crystal	space group	case	method	remark	result	lab value
trigonal VSc5N6	No. 164	-	PET-OMat-S (machine-learned potential)	-	single-crystal elastic constant C44 155.2 GPa; Poisson's ratio ν_H in the Hill approximation 0.188; longitudinal sound speed in the polycrystalline material 9.497 km/s; polycrystalline shear wave velocity 5.886 km/s; θ_D from the mean sound velocity 868.9 K	-
tetragonal Zr3HfO8	No. 115	ε_biax = +3% in the (001) plane	DFT (PBEsol)	doubtful	hole effective mass (harmonic mean over directions) 1.299 mₑ	-
orthorhombic MnNaH4	No. 65	-	DFT (PBEsol)	-	ρ 2.285 g/cm^3; average nearest-neighbor distance 1.737 angstrom; unit-cell edge length a 6.468 angstrom; b 6.772 angstrom; unit cell dimension c 2.719 angstrom; d_avg (H site to first-shell neighbours) 1.691 angstrom	-
hexagonal GaN	-	-	GFN1-xTB (tight binding)	-	isotropic shear modulus μ (Hill approximation) 52.91 GPa; Young's modulus E in the Hill approximation 134.4 GPa; single-crystal elastic constant C11 175.4 GPa; single-crystal elastic constant C12 64.31 GPa; single-crystal elastic constant C13 49.34 GPa; single-crystal elastic constant C33 201.1 GPa	shear modulus = 118 GPa, Young's modulus = 290 GPa, C11 = 390 GPa (298 K), C12 = 145 GPa (single crystal, 300 K), C13 = 106 GPa (wurtzite, single crystal, bulk), C33 = 398 GPa (wurtzite, single crystal, bulk)
orthorhombic Ni2CoFe	No. 51	-	PET-OMat-S (machine-learned potential)	-	formation energy from the elements -0.06 eV atom⁻¹	-
Mo2TiN3	P2/m	-	PET-OMAD-S (machine-learned potential)	-	formation energy from the elements -0.83 eV atom⁻¹	-
SiGe	Pmm2	+3% biaxial strain in the (001) plane	PET-MAD-S 1.6 (machine-learned potential)	-	strain-induced change in total energy 14.97 meV atom⁻¹; direction-averaged in-plane stress σ_ip (positive for tension) 3.640 GPa	-
orthorhombic Ru11MnC4	No. 38	-	DFT (PBE)	-	total magnetic moment per atom 0.15 μ_B/atom	-
tetragonal Y2GaInN4	No. 111	+1.5% biaxial strain parallel to (100), zero out-of-plane strain	PBE0@PBE	-	computed E_g^dir 2.154 eV	-
Mn6ZnAlC2	P4/mmm	-	MACE-MPA-0 (machine-learned potential)	-	formation energy from the elements -0.17 eV atom⁻¹	-
hexagonal SiSn	No. 186	ε_biax = +0.5% in the (0001) plane	hybrid DFT (HSE06)	-	computed energy band gap 0.61 eV	-
tetragonal NbTiO4	No. 119	-	RPBE	-	electronic density of states near the Fermi level (within about 0.2 eV) 0.542 states/eV per atom; spin polarization P close to the Fermi level 70.41 %; maximum site-projected spin moment 0.398 Bohr magnetons	-
monoclinic SnCaNa2O4	No. 12	ε_biax = -0.8% in the (010) plane	HSE06@PBE	-	computed energy band gap 3.85 eV	-
tetragonal GaPb	No. 119	-	PET-MAD-S 1.6 (machine-learned potential)	-	cell volume per atom 26.0 Å^3/atom	-
Ti2NbN3	I4/mmm	+1.2% biaxial strain in the (001) plane	DFT (PBEsol)	-	perpendicular strain ε_⊥ along the (001) normal -0.464 %	-
2H-WSe2	P63/mmc	-3.6% biaxial strain in the (0001) plane	PBE0@PBE	-	computed energy band gap 1.95 eV	WSe2 (P63/mmc): band gap = 1.2 eV (n-type)
SrGa2Zn2	Imm2	-	PET-MAD-S 1.6 (machine-learned potential)	-	formation energy from the elements -0.42 eV atom⁻¹	-
hexagonal Sn2Mn3Ti3	No. 187	ε_[0001] = +0.5%, uniaxial	DFT (PBE)	doubtful	total magnetic moment per atom 0.68 μ_B/atom	-
orthorhombic InSc3N4	No. 65	ε_[001] = +1%, uniaxial	DFT-LDA	-	computed E_g^dir 0.673 eV	-
trigonal Mn2PCl	No. 156	-	rVV10	-	total magnetic moment per atom 0.07 μ_B/atom	-
anti-La2O3-type Mg3Sb2	-	-	DFT (PBEsol)	without LO-TO splitting	highest optical phonon frequency at Γ 246 cm-1	-
C14 Mn2Zr	No. 194	-	DFT (PBE)	doubtful: it includes the strain energy of another functional's geometry	formation energy from the elements -0.13 eV atom⁻¹	formation enthalpy = -74.1 kJ/mol (powder, high-temperature direct synthesis calorimetry)
Hf3VB4	Pm	-	PET-OMat-S (machine-learned potential)	-	cell volume per atom 12.0 Å^3/atom	-
Bi2Te3	-	isolated sheet, uniaxial Δa/a_0 = +3%, with a the shortest lattice vector	RPBE+D3	-	ionization energy 5.32 eV	-